First-principles data

* BiZrLa in P4/nmm, No. 129: r²SCAN+SOC calculated band-gap energy 0.00 eV
* PbSi4C4Sn in P3m1, No. 156: r2SCAN meta-GGA density of states within about 0.2 eV of the Fermi energy 0.150 states/eV per atom, stiffness matrix element C11 287.0 GPa, stiffness matrix element C12 76.47 GPa, stiffness matrix element C13 10.90 GPa, stiffness matrix element C33 176.3 GPa, stiffness matrix element C44 -5.19 GPa
* Ta3W in Immm, No. 71: DFT (PBEsol) calculated band-gap energy 0.00 eV
* Pt5Pr in Cmmm, No. 65: DFT (PBEsol) volume per atom 17.9 Å³ per atom [expt.: Pt5Pr (P6/mmm): volume = 18.10 Å³/atom (diffraction)]
* Pd2PtMg in P4/mmm, No. 123, (001) in-plane biaxial strain of +2%: PET-OMat-S (machine-learned potential) ΔE vs. the undeformed cell 3.016 meV atom⁻¹, average in-plane normal stress (+ tensile, − compressive) 1.792 GPa
* ordered Hf0.75Ti0.25TaGe in I4mm, No. 107: r2SCAN meta-GGA calculated band-gap energy 0.00 eV
* TaSi2 in Fddd: optPBE-vdW density of states within about 0.2 eV of the Fermi energy 0.254 states/eV per atom
* LuAl2Si2 in P-3m1, +1.6% biaxial strain in the (0001) plane: r2SCAN meta-GGA min. optical phonon freq. at Γ (imag. as negative) 147.4 cm-1
* ordered Ga0.5Al0.5As0.5Sb0.5 in Pmm2, No. 25: r2SCAN meta-GGA orientation-averaged phonon thermal conductivity at room temperature 36.77 W/mK, directionally averaged lattice thermal conductivity at room temperature without isotope scattering 37.45 W/mK
* ilmenite-type LiNbO3 in R-3: SevenNet-l3i5 (machine-learned potential) volume per atom 11.7 Å³ per atom [expt.: volume = 11.26 Å³/atom (diffraction)]
* ZnAsS3 in C2/m, No. 12, under biaxial strain of +1.5% in the (001) plane, other dimensions fixed: PBEsol+D3(BJ) ΔE vs. the undeformed cell 3.826 meV atom⁻¹, average in-plane normal stress (+ tensile, − compressive) 2.244 GPa
* GaMgPt2 in P4/mmm, No. 123: LAK density of states within about 0.2 eV of the Fermi energy 0.268 states/eV per atom, average vF 8.150 10⁵ m/s
* Sc2HfN in Immm, +2.4% biaxial strain in the (001) plane, other dimensions held: HSE06 hybrid DFT density of states within about 0.2 eV of the Fermi energy 0.464 states/eV per atom, average vF 3.952 10⁵ m/s, ΔE vs. the undeformed cell 20.98 meV atom⁻¹, average in-plane normal stress (+ tensile, − compressive) 7.239 GPa
* Sc3RuAg2 in P4/mmm, +2% uniaxial strain along [001]: r2SCAN meta-GGA density of states within about 0.2 eV of the Fermi energy 0.652 states/eV per atom, ΔE vs. the undeformed cell 2.399 meV atom⁻¹, uniaxial normal stress (compression negative) 1.715 GPa
* RuRh3Ga4 in P4/mmm: rMS-RPBEl E_f -0.66 eV/atom
* ordered Zn0.25Hg0.75Te0.25Se0.75 in Cm, No. 8: DFT-LDA E_f -0.28 eV/atom
* MoGe2C3 in P3m1, No. 156, lattice parameters set to MoSi2C3 values: DFT (PBEsol) (remark: without LO-TO splitting) maximum zone-center phonon frequency (no LO-TO splitting) 811 cm-1
* NbTiCN in Pmm2, No. 25: DFT (PBEsol) E_f -0.78 eV/atom
* Zn3HfMg2 in P4/mmm, No. 123: HSE06 hybrid DFT calculated band-gap energy 0.00 eV
* Ga2SeS4 in C2/m, No. 12: rVV10 (remark: doubtful: the cell and its end members may not have kept one structure) energy relative to the composition-weighted average of Ga2Se5 and Ga2S5 in their C2/m forms -64.73 meV atom⁻¹
* Sr4ZnS5 in I4/mmm: WC electron effective mass 0.32 m0
* Na2AcYSe4 in P2/m: r2SCAN meta-GGA calculated band-gap energy 2.49 eV
* Ca2Sr6N4Se in R3m, No. 160: r2SCAN meta-GGA calculated direct band gap 0.515 eV
* Bi2BaO4 in C2/m, No. 12: MACE-MPA-0+D3(BJ) (machine-learned potential) volume per atom 19.6 Å³ per atom